Tl2BaTe2O8 [R-3m] by PBE => V/N 19.7 A^3/atom
TlCa2AsTe4 [Cm] by r2SCAN+rVV10 => V/N 31.6 A^3/atom
K5Sb2I [I4/mcm] by r2SCAN => V/N 42.0 A^3/atom
SrPt [P63/mmc] by r2SCAN => V/N 27.6 A^3/atom
HfBF [P-3m1] by r2SCAN+rVV10 => V/N 11.6 A^3/atom
ScOI [P4/nmm] by optB86b-vdW => V/N 20.8 A^3/atom
Cs3LaOBr4 [Immm] by r2SCAN => V/N 35.3 A^3/atom
BaCaTi2N4 [P4mm] by r2SCAN => V/N 14.8 A^3/atom
BiSBr [Pmmn], no spin by r2SCAN+rVV10 => V/N 30.3 A^3/atom [experiment: BiSBr (Pnma): volume = 26.00 Å³/atom (diffraction)]
K2SnF6 [P31c] by r2SCAN => V/N 16.2 A^3/atom
CsZnPS4 [P4/n] by r2SCAN+rVV10 => V/N 27.4 A^3/atom
Ba2Zn2As2O [C2/m] by r2SCAN => V/N 22.8 A^3/atom
Li2CuP [Cmcm] by r2SCAN+rVV10 => V/N 14.4 A^3/atom [experiment: Li2CuP (P-3m1): volume = 13.68 Å³/atom (diffraction)]
Li3Cu6Cl5 [P4/mmm] by optB86b-vdW => V/N 16.1 A^3/atom
Cs2NaAlCl6 [Fm-3m] by PBEsol => V/N 26.6 A^3/atom
Cs2AgBiBr6 [Fm-3m] by r2SCAN+rVV10 => V/N 35.5 A^3/atom
ScAlO3 [P63cm] by r2SCAN => V/N 10.2 A^3/atom [experiment: ScAlO3 (Pnma): volume = 9.30 Å³/atom (293 K, diffraction)]
PdHg2 [I4/mmm] by r2SCAN+rVV10 => V/N 19.0 A^3/atom
SrGaSbSe4 [Ama2] by r2SCAN+rVV10 => V/N 28.2 A^3/atom
Sc3InO [Pm-3m] by PBEsol => V/N 16.9 A^3/atom
Cu2As3P [Pc] by r2SCAN => V/N 18.6 A^3/atom
CsInO2 [R-3m] by r2SCAN+rVV10 => V/N 16.7 A^3/atom
GaSe [R3m] by HSE06 => V/N 27.8 A^3/atom [experiment: GaSe (P63/mmc): volume = 24.24 Å³/atom (diffraction)]
Li2Tl2SiO4 [C2] by r2SCAN => V/N 15.5 A^3/atom
AcBiTe [P4/nmm] by r2SCAN => V/N 35.8 A^3/atom
BaAlH5 [P21] by r2SCAN => V/N 11.9 A^3/atom
ZrO(CO3) [Amm2] by r2SCAN+rVV10 => V/N 9.7 A^3/atom
Ruddlesden-Popper Ba2ZrO4 [I4/mmm] by HSE06+D3 => V/N 16.3 A^3/atom [experiment: volume = 17.16 Å³/atom (diffraction)]
Tl2MoO4 [Pna21] by r2SCAN+rVV10 => V/N 18.9 A^3/atom [experiment: Tl2MoO4 (P-3m1): volume = 19.68 Å³/atom (350 K, diffraction)]
Tb2Mg3Si3O12 [Iba2] by r2SCAN => V/N 10.7 A^3/atom
Sr8Ni2GeSi [P-6m2] by r2SCAN => V/N 39.4 A^3/atom
PdP3 [Im-3] by r2SCAN => V/N 17.1 A^3/atom